GGA-PBEsol gives AlBN₂ in P-4m2 a calculated minimum direct band gap of 2.986 eV.
Measurements on GaP (F-43m) at ambient pressure find a smallest direct gap of 2.9 eV (0 K). HSE06@PBE gives zinc-blende GaP in F-43m (at 0.5 GPa) a calculated minimum direct band gap of 2.858 eV.
When unstrained BAs (zinc blende, F-43m) is measured, the smallest direct gap is 4.12 eV (300 K, spectroscopic ellipsometry). PBE0@PBE predicts that cubic BAs in F-43m (-3% equibiaxial strain in (001)) has a calculated minimum direct band gap of 4.559 eV.
In experiments on unstrained SiC (3C, F-43m), the smallest direct gap is 6.0 eV (298 K). GW (G0W0@LDA) gives 3C-SiC in F-43m (-3% uniaxial strain along [001]) a calculated minimum direct band gap of 5.648 eV.
In experiments on SnS2 (CdI2 type (C6), P-3m1) at ambient pressure, the smallest direct gap is 2.88 eV (direct transition, optical absorption). r²SCAN+D3(BJ) gives 2H-SnS2 in P-3m1 (at 0.5 GPa) a calculated minimum direct band gap of 2.280 eV.
In the lab, Cu2O (Pn-3m) at ambient pressure shows a band gap of 2.1 eV (direct). GW (G0W0@PBE) gives cuprite (Cu₂O) (P = 5 GPa) a calculated minimum direct band gap of 1.068 eV.
In experiments on unstrained ZnO (zinc blende, F-43m), the band gap is 3.27 eV. r²SCAN gives ZnO in F-43m (-1% equibiaxial strain in (111)) a calculated minimum direct band gap of 1.133 eV.
Measurements on BN (hexagonal (h-BN), P63/mmc) find a smallest direct gap of 6.45 eV (film, doped, 300 K, photocurrent excitation spectroscopy). GGA-PBE predicts that w-BN in P6₃mc (-1.6% equibiaxial strain in (11-20)) has a calculated minimum direct band gap of 8.176 eV.